HSE06+D3(BJ) gives tungstenite (tungsten disulfide) in P63/mmc a calculated band gap of 1.56 eV. In the lab, it shows a band gap of 1.4 eV (2H, bulk, indirect).
PET-MAD-S 1.6 (machine-learned potential) gives RbCs2PF6 in Fm-3m a volume per atom of 20.1 A^3/atom.
GGA-PBEsol gives ordered RhAsSe0.25S0.75 in R3 a hole conductivity effective mass (directional harmonic mean) of 0.392 mₑ, a G_VRH of 96.98 GPa, a VRH Young's modulus of 242.6 GPa, a maximum zone-centre phonon frequency ω_max of the modelled cell of 366.5 1/cm, an energy relative to the composition-weighted average of RhAsS and RhAsSe in their P213 forms of 9.662 meV per atom and a ν_VRH of 0.251.
HSE06 predicts that AlZn2SrSi in C2 has a calculated band gap of 0.00 eV.
HSEsol predicts that Ga2Ti2La in I4/mmm has a DOS near E_F (about ±0.2 eV) of 0.618 states/eV per atom, a spin polarization ratio near the Fermi energy of -2.25 % and a maximum atom-resolved spin moment of 1.059 Bohr magnetons.
HSE06 gives W2Mo2Si7Ge in I4mm (at 4.5 GPa) a volume per atom of 13.2 A^3/atom.
PET-OMat-S (machine-learned potential) gives ScPdGa in P-6m2 a G_VRH of 34.50 GPa, a VRH Young's modulus of 92.36 GPa, an elastic stiffness c11 of 189.8 GPa, an elastic stiffness c12 of 117.4 GPa, an elastic stiffness c13 of 59.30 GPa and an elastic stiffness c33 of 95.72 GPa.
GGA-PBEsol predicts that CoGe2 in I4/mcm has a volume per atom of 13.5 A^3/atom.
PET-OMAD-S (machine-learned potential) gives AgBa2 in P-3m1 a wavenumber of the lowest-lying optical phonon at the Brillouin zone centre (negative if imaginary) of 73.50 1/cm.
HSE06 predicts that WTl6O12 in R-3 has a calculated band gap of 1.37 eV.
HSE06 predicts that alpha-ThSi2-type lanthanum disilicide in I41/amd (remark: without LO-TO splitting) has a highest optical phonon frequency at Γ of 452 1/cm.
rVV10 predicts that ordered Hf0.25Zr0.75Se1.5Te0.5 in P3m1 has a ΔH_f of -1.18 eV per atom.
r2SCAN+D3(BJ) gives ordered Mg0.25Hg0.375Zn0.375Te in P3m1 (remark: doubtful: it includes the strain energy of another functional's geometry) a ΔH_f of -0.49 eV per atom.
LDA gives ordered Cd0.25Hg0.75S0.5Te0.5 in Amm2 a volume per atom of 29.0 A^3/atom.
PET-OMat-S (machine-learned potential) gives Ni3PtCa2 in R-3m (remark: without LO-TO splitting) a highest optical phonon frequency at Γ of 235 1/cm.
B3LYP predicts that CdAg2GeS4 in I-42m (uniaxial strain ∥ [100]: -1%) has a calculated minimum vertical band gap of 1.936 eV. As measured, unstrained CdAg2GeS4 (Pna21) has a band gap of 2.32 eV (UV/vis/NIR diffuse reflectance).